Computed values

## rutile SnO₂ (P4₂/mnm), +1% uniaxial deformation along [100]
rigid-ion Morse (force field) results
energy relative to the unstrained cell: 0.667 meV/atom
uniaxial stress, positive in tension: 1.798 GPa

## rhombohedral NaNbO₃ (R3c)
DFT-PBE results
lattice constant a: 5.553 Å
lattice constant c: 13.91 Å
density: 4.395 g/cm³
mean distance to the nearest neighbour: 2.005 Å
shortest distance from Nb to another atom: 1.893 Å
expt.: a = 5.481, c = 13.685 Å (12 K, neutron powder diffraction); NaNbO3 (orthorhombic, Pbcm): density = 4.55 g/cm³

## NbTi₃Si₄ (Pmmm), (001) biaxial strain, ε = -1.2%
DFT-PBE results
density of states within about 0.2 eV of the Fermi level: 0.541 states/eV per atom

## Ga₃Al₂P₂Sb₃ (R3m)
DFT-PBE results
calculated band gap: 0.00 eV

## CoNi₃SiV₃ (Pm)
DFT-PBEsol results
mean distance from the V site to its first shell of neighbours: 2.488 Å

## ScInAlN₃ (P3m1), (0001) biaxial strain, ε = +0.5%
DFT-PBEsol results
energy relative to the unstrained cell: 0.733 meV/atom
mean in-plane stress, positive in tension: 2.421 GPa

## Sc5InN6 (C2/m), +3% biaxial strain in the (001) plane
DFT-PBEsol results
longest distance from Sc to its first shell of neighbours: 2.339 Å
strain normal to the (001) plane: -1.792 %

## Sn₂PbSeTe₂ (P2₁/m)
DFT-PBE results
density: 6.753 g/cm³
mean distance to the nearest neighbour: 3.106 Å
lattice constant a: 7.762 Å
lattice constant b: 4.486 Å
lattice constant c: 11.00 Å
β of the conventional cell: 90.01 °

## HgSnS2, sheet
DFT-HSE06 results
remark: doubtful
ionization potential: 5.88 eV

## Ba₂PbZr₃O₉ (P4/mmm)
DFT-PBE results
hole mass (harmonic mean over directions): 1.654 m_e

## LaB12Pb (P4/mmm), -1% biaxial strain in the (001) plane
PET-MAD-S 1.6 (machine-learned potential) results
energy relative to the unstrained cell: 2.484 meV/atom
mean in-plane stress, positive in tension: -3.850 GPa

## HfZrSi2O8 (I-4)
DFT-HSE06 results
calculated band gap: 6.19 eV

## SrCu₂O₂ (I4₁/amd), +1.6% (001) biaxial strain, out-of-plane dimension fixed
DFT-PBE results
remark: without LO-TO splitting
highest zone-center phonon frequency: 564 cm⁻¹

## anatase TiO2 (I41/amd), +2% uniaxial strain along [110], other dimensions held
PET-OMat-S+D3(BJ) (machine-learned potential) results
lowest optical phonon at the zone centre (negative if imaginary): 76.64 cm⁻¹

## AgCuCl₂ (P3m1)
DFT-PBE results
mean electron effective mass: 0.20 electron masses

## W2Mn3Si (P63/mmc)
DFT-PBE results
volume: 12.7 Å³ per atom